{"formula": "Fr2Cu2TiTe4", "sg": "C222", "xc": "r2SCAN+D3(BJ)", "mean atomic volume [Å3/atom]": 32.9}
{"formula": "YCo3B2", "sg": "P6/mmm", "case": "at 10 GPa", "xc": "HSE06", "mean atomic volume [Å3/atom]": 10.1, "expt.": "YCo3B2 (P6/mmm) at ambient pressure: volume 11.01 Å³/atom (diffraction)"}
{"formula": "epsilon1-Cu3Ge", "sg": "Pmmn", "xc": "PET-OMat-S (machine-learned potential)", "mean atomic volume [Å3/atom]": 12.7}
{"formula": "Ga2AlPAs2", "sg": "I-4m2", "xc": "GFN1-xTB (tight binding)", "mean atomic volume [Å3/atom]": 22.7}